First-principles data

Task: estimate the DFT-PBE result for wurtzite cadmium selenide.
Answer: bulk modulus K 45 GPa
When it is measured, the bulk modulus is 55 GPa.

Task: estimate the PET-MAD-S 1.6 (machine-learned potential) result for Cd6SSe5 in P3m1.
Answer: bulk modulus K 50 GPa

Q: What does SevenNet-l3i5 (machine-learned potential) give for trigonal magnesium silicon nitride in P3m1?
A: The bulk modulus K is 160 GPa.
Experimentally, MgSiN2 (Pna21) has a bulk modulus of 184 GPa (powder).

Task: estimate the DFT (r2SCAN) result for B1 magnesium telluride.
Answer: bulk modulus K 50 GPa